| Compound | Symmetry | System | Theory | Remark | Result | experiment |
|---|---|---|---|---|---|---|
| CsVI3 | #194 | - | HSE | not the ground state | lattice parameter along the a axis 8.276 angstrom; lattice parameter c 7.005 angstrom; theoretical density 4.512 g cm⁻³; average nearest-neighbor distance 3.123 angstrom | a = 8.1, c = 6.77 Å (CsNiCl3 type) |
| orthorhombic InS | - | - | GGA-PBEsol | - | lattice parameter along the a axis 4.384 angstrom; b-axis lattice constant 10.68 angstrom; lattice parameter c 3.949 angstrom; theoretical density 5.278 g cm⁻³; average nearest-neighbor distance 2.516 angstrom; mean nearest-neighbour (NN) distance of indium for a coordination number of 4 2.609 angstrom | a = 4.443, b = 10.642, c = 3.94 Å (diffraction, on the paper's own axes), density 5.2 g/cm³ (orthorhombic, 298 K) |
| scheelite-type HfGeO4 | - | +2.4% equibiaxial strain in (001) | r²SCAN | - | lattice parameter along the a axis 4.971 angstrom; lattice parameter c 10.32 angstrom; theoretical density 8.210 g cm⁻³; average nearest-neighbor distance 1.854 angstrom; minimum distance from Hf to its nearest neighbors 2.178 angstrom; longest Hf–X distance (X = first-shell neighbor) 2.243 angstrom | unstrained HfGeO4 (scheelite, I41/a): a = 4.85, c = 10.5 Å |
| ScIn2AlN4 | Cmmm | -1% uniaxial strain along [001] | r²SCAN | - | lattice parameter along the a axis 6.354 angstrom; b-axis lattice constant 9.005 angstrom; lattice parameter c 3.160 angstrom; theoretical density 6.569 g cm⁻³; average nearest-neighbor distance 2.189 angstrom; minimum distance from N to its nearest neighbors 2.116 angstrom | - |
| Pb4S2SeTe | #119 | pressurized to 0.5 GPa | HSE | - | lattice parameter along the a axis 6.173 angstrom; lattice parameter c 12.24 angstrom; theoretical density 7.826 g cm⁻³; average nearest-neighbor distance 2.972 angstrom; minimum distance from Se to its nearest neighbors 3.091 angstrom; longest Se–X distance (X = first-shell neighbor) 3.148 angstrom | - |
| SiO2 | #9 | - | r²SCAN | - | lattice parameter along the a axis 5.053 angstrom; b-axis lattice constant 8.626 angstrom; lattice parameter c 8.292 angstrom; theoretical density 2.209 g cm⁻³; average nearest-neighbor distance 1.608 angstrom; cell angle beta (conventional cell) 91.88 degrees | a = 18.49, b = 4.991 Å (single crystal, single-crystal X-ray diffraction, on the paper's own axes), density 2.26 g/cm³ (low tridymite (monoclinic)) |
| Ti2BiAs3 | #42 | - | r²SCAN | - | lattice parameter along the a axis 5.744 angstrom; b-axis lattice constant 8.999 angstrom; lattice parameter c 8.718 angstrom; theoretical density 7.805 g cm⁻³; average nearest-neighbor distance 2.662 angstrom; mean nearest-neighbour (NN) distance of arsenic for a coordination number of 5 2.739 angstrom | - |
| Hf3BN2 | #71 | -0.75% equibiaxial strain in (001) | r²SCAN | - | lattice parameter along the a axis 3.249 angstrom; b-axis lattice constant 4.571 angstrom; lattice parameter c 9.861 angstrom; theoretical density 13.02 g cm⁻³; average nearest-neighbor distance 2.286 angstrom; minimum distance from B to its nearest neighbors 2.286 angstrom | - |
| Cu2CdHfSe2Te2 | #42 | +0.5% equibiaxial strain in (001) | r²SCAN | - | lattice parameter along the a axis 8.560 angstrom; b-axis lattice constant 8.620 angstrom; lattice parameter c 11.78 angstrom; theoretical density 6.351 g cm⁻³; average nearest-neighbor distance 2.530 angstrom; minimum distance from Hf to its nearest neighbors 2.537 angstrom | - |
| TiPtAl | P63/mmc | +1.2% uniaxial strain along [11-20] | r²SCAN | - | lattice parameter along the a axis 4.407 angstrom; lattice parameter c 5.422 angstrom; theoretical density 9.754 g cm⁻³; average nearest-neighbor distance 2.597 angstrom; minimum distance from Al to its nearest neighbors 2.540 angstrom; longest Al–X distance (X = first-shell neighbor) 2.901 angstrom | unstrained TiPtAl (P63/mmc): a = 4.393, c = 5.484 Å (single crystal, single-crystal X-ray diffraction) |
| GaNbO4 | #12 | +1.5% equibiaxial strain in (001) | r²SCAN | - | lattice parameter along the a axis 12.68 angstrom; b-axis lattice constant 3.851 angstrom; lattice parameter c 6.562 angstrom; theoretical density 4.943 g cm⁻³; average nearest-neighbor distance 1.892 angstrom; minimum distance from O to its nearest neighbors 1.796 angstrom | GaNbO4 (C2/m): a = 12.66, b = 3.792, c = 6.615 Å (diffraction, on the paper's own axes) |
| Ag6InSn | #225 | - | r²SCAN | - | lattice parameter along the a axis 8.412 angstrom; theoretical density 9.828 g cm⁻³; average nearest-neighbor distance 2.974 angstrom | - |